C14H12CoN2O10 (P-1): calculated and measured properties

Volume: calculated: r2SCAN+rVV10 9.083 Å³/atom; rVV10 9.337 Å³/atom | experiment: 9.77 Å³/atom (293 K, diffraction)